compound  space group  functional  shear modulus [GPa]  tensile modulus [GPa]  experimental value
Sr4Ti4O11  Amm2, no. 38  DFT-r2SCAN  92  232  -
Th5CdAs2Se2  R-3m, no. 166  r2SCAN+rVV10  35  93  -
CaFe2O4-type SrY2O4  -  DFT-r2SCAN  68  173  shear modulus 64 GPa (polycrystal, 99% dense, ultrasonic pulse-echo), Young's modulus 162 GPa (orthorhombic)
Cu5Ga3  Pmm2, no. 25  DFT-PBEsol  54  142  -
W26S53  P1, no. 1  r2SCAN+D4  32  79  -
Na2RuO4  Fddd  DFT-r2SCAN  16  43  -
TiCr2Ga  Fm-3m, no. 225  DFT-PBEsol  49  132  -
Co7Pt  Fm-3m, no. 225  DFT-r2SCAN  100  260  -
FeGa3O6  P-6m2  r2SCAN+rVV10  77  206  -
Ga2Mo4O9  P-3  r2SCAN+U  72  194  -
GdMo16O44  P1, no. 1  r2SCAN+U  28  66  -
Ba8Mo8O23  P4/mmm, no. 123  DFT-r2SCAN  91  230  -